| crystal | space group | case | experiment | theory | remark | result |
|---|---|---|---|---|---|---|
| monoclinic ordered Ga<sub>2</sub>Se<sub>1.5</sub>Te<sub>1.5</sub> | C2/m | - | - | PBE | doubtful: it includes the strain energy of another functional's geometry | formation energy -0.28 eV/atom |
| orthorhombic GeO<sub>6</sub>Si<sub>2</sub> | C222 | - | - | PBEsol | - | formation energy -2.25 eV/atom |
| Mo2WO9 | P-3m1 | - | - | HSE06 | - | computed smallest direct gap 1.277 eV |
| PtSSe | - | two-dimensional structure | - | LDA | - | electron affinity 4.66 eV |
| bct Sn | I4/mmm | - | Sn (α, Fd-3m): band gap 0.0 eV (0 K) | PBE+SOC | - | computed band gap 0.00 eV |
| tetragonal ScZn<sub>4</sub> | I4/mmm | - | - | PET-MAD-S 1.6 (machine-learned potential) | - | volume 15.9 Å³/atom |
| rhombohedral ordered InAs<sub>0.4</sub>Sb<sub>0.6</sub> | R3m | - | - | PET-OMat-S (machine-learned potential) | without LO-TO splitting | highest zone-center phonon 199 cm-1 |
| rock-salt ZrN | Fm-3m | - | - | MACE-MPA-0 (machine-learned potential) | without LO-TO splitting | highest zone-center phonon 413 cm-1 |
| hexagonal In2GaAlO6 (indium gallium aluminum oxide) | P-6m2 | - | - | PBEsol | - | electron effective mass 0.23 m_e |
| monoclinic Mo<sub>2</sub>S<sub>7</sub>SeW<sub>2</sub> | Cm | (100) plane strained biaxially by +1% | - | r2SCAN+rVV10 | - | computed band gap 0.73 eV |
| Mo4S7Se | Cm | - | - | HSE06@PBE | - | computed band gap 1.36 eV |
| monoclinic C<sub>2</sub>N<sub>2</sub>Nb<sub>3</sub>Ta | C2/m | (100) plane strained biaxially by +4.5% | - | PBE | - | lattice constant a 10.11 Å; lattice constant b 3.282 Å; lattice constant c 5.709 Å; density 9.153 g/cm³; mean distance to the nearest neighbour 2.235 Å; shortest distance from Nb to its first shell of neighbours 2.217 Å |
| petedunnite (CaO<sub>6</sub>Si<sub>2</sub>Zn) | C2/c | strained +0.75% in shear between [100] and [010] | - | r2SCAN | - | hole mass (harmonic mean over directions) 2.412 m_e; energy relative to the unstrained cell 0.113 meV/atom; shear stress 0.427 GPa |
| trigonal CaGaHSi | P3m1 | - | volume 17.26 Å³/atom (diffraction) | r2SCAN | - | volume 17.1 Å³/atom |
| hexagonal GaInO<sub>5</sub>Zn<sub>2</sub> | P6<sub>3</sub>/mmc | - | - | PBE | - | formation energy -1.60 eV/atom |
| LiMnSeTe | Cm | +3% uniaxial strain along [100], other dimensions held | - | PBE | - | magnetic moment 0.00 μB/atom |
| rhombohedral CoNiSi<sub>4</sub> | R-3m | - | - | SCAN | doubtful: it includes the strain energy of another functional's geometry | formation energy -0.42 eV/atom |
| hexagonal Gd<sub>5</sub>Pb<sub>3</sub>Sn | P6<sub>3</sub>/mcm | - | - | PBE+U | - | formation energy -0.56 eV/atom |
| tetragonal ordered W<sub>0.5</sub>Mo<sub>0.5</sub>O<sub>3</sub> | P4/mmm | pressurized to 7.5 GPa | - | PET-MAD-S 1.6 (machine-learned potential) | - | volume 13.2 Å³/atom |
| trigonal AlO<sub>4</sub>Sb | P3<sub>1</sub>21 | - | - | PBEsol | - | electron effective mass 0.47 m_e |
| orthorhombic GeSi<sub>11</sub> | Pmm2 | - | - | PET-OMAD-S (machine-learned potential) | - | shear modulus (Hill average) 49.52 GPa; Young's modulus (Hill average) 124.6 GPa; Poisson's ratio (Hill average) 0.258; Vickers hardness (empirical estimate) 7.478 GPa; longitudinal speed of sound in a polycrystal 7.630 km/s; transverse speed of sound in a polycrystal 4.356 km/s |
| orthorhombic Au<sub>3</sub>InSe<sub>2</sub> | Pmmm | - | - | PET-OMAD-S (machine-learned potential) | doubtful: it relaxed to a cell whose proportions differ from the given one's by over 8%; without LO-TO splitting | highest zone-center phonon 212 cm-1 |
| monoclinic O<sub>6</sub>Si<sub>2</sub>Ti | C2 | - | - | GLLB-SC | - | hole mass (harmonic mean over directions) 3.505 m_e |
| NiAs-type MoN | P6<sub>3</sub>/mmc | -0.5% [0001] uniaxial strain | - | PBEsol | - | density of states within about 0.2 eV of the Fermi level 0.794 states/eV per atom; mean Fermi velocity 3.701 10⁵ m/s; energy relative to the unstrained cell 0.377 meV/atom; uniaxial stress, positive in tension -2.200 GPa |
| trigonal AlAsIn<sub>2</sub>P<sub>2</sub> | P3m1 | - | - | LAK | doubtful: it includes the strain energy of another functional's geometry | formation energy -0.48 eV/atom |
| rutile HfO<sub>2</sub> | - | - | HfO2 (monoclinic, P21/c): formation enthalpy -1144.7 kJ/mol (298 K) | PW91 | doubtful: it includes the strain energy of another functional's geometry | formation energy -3.49 eV/atom |
| tetragonal Al<sub>4</sub>Ni<sub>3</sub>Pt | P4/mmm | (001) plane strained biaxially by +1.6% | - | PBE | - | volume 12.8 Å³/atom |
| trigonal InN<sub>3</sub>Sc<sub>2</sub> | P-3m1 | - | - | MACE-MPA-0 (machine-learned potential) | - | shear modulus (Hill average) 107.9 GPa; Young's modulus (Hill average) 268.6 GPa; elastic constant C11 375.4 GPa; elastic constant C12 116.8 GPa; elastic constant C13 83.03 GPa; elastic constant C33 282.7 GPa |
| rhombohedral AlBN<sub>2</sub> | R3m | - | - | LDA | - | formation energy -1.23 eV/atom |
| SSeW | - | two-dimensional structure | - | r2SCAN | doubtful: it includes the strain energy of another functional's geometry | formation energy -0.75 eV/atom |
| MnPSe3 | C2/m | on the lattice of MnPS3 | unstrained MnPSe3 (R-3): optical gap 2.5 eV | r2SCAN0 | doubtful: the step to a band edge, which was taken from another method's bands, may not hold here | computed smallest direct gap 2.717 eV |
| monoclinic Cu<sub>5</sub>Ni<sub>3</sub>Pt<sub>2</sub> | C2/m | +1.5% [100] uniaxial strain | - | PBE | - | longest distance from Ni to its first shell of neighbours 2.639 Å; mean transverse strain -0.457 % |